Calculated properties

Crystal; Symmetry; Case; Functional; V/N [A^3/atom]; lab value
BaYF5; P4/mmm, tetragonal; under biaxial strain of -2.25% in the (001) plane; DFT-PBEsol; 13.5; -
bismuth selenide chloride; P6_3mc, hexagonal; -; HSE06+D3(BJ); 28.3; -
ordered Ta0.5Nb0.5Mo3; P4/mmm, tetragonal; -; MS0; 16.0; -
Ta5NbC6; P-62m; -; PET-OMAD-S (machine-learned potential); 12.0; -
MoVIr2; P4/mmm, tetragonal; -; TM; 14.1; -
Y2AlInO6; Cm, monoclinic; under biaxial strain of -2% in the (100) plane; DFT-r2SCAN; 12.5; -
Cd3Hg2SeTe4; R3m; -; HISS; 33.4; -
Al4PtNi; Cmmm; -; DFT-r2SCAN; 14.1; -
BaMgAg2Zn; Imm2; -; DFT-r2SCAN; 24.7; -
Cs2CdS2; Ibam; -0.8% biaxial strain in the (010) plane; DFT-r2SCAN; 34.9; -
RbAgTe; P-6m2; -; DFT-r2SCAN; 34.8; -
rock-salt indium monophosphide; -; -; PET-MAD-S 1.6 (machine-learned potential); 20.7; InP (F-43m): volume = 25.27 Å³/atom (diffraction)
Heusler NbRu2Al; -; -1.6% strain applied along the [001] axis; DFT-PBEsol; 14.3; unstrained NbRu2Al (Fm-3m): volume = 14.43 Å³/atom (diffraction)
TaNb3W2Mo2; I4mm, tetragonal; -; MACE-MPA-0 (machine-learned potential); 17.0; -
CdZn3O4; P-4m2; +0.5% uniaxial strain along [001]; DFT-HSE06; 12.9; -
Sc2HfN; Immm, orthorhombic; under biaxial strain of +1.2% in the (001) plane; PET-OMat-S (machine-learned potential); 18.3; -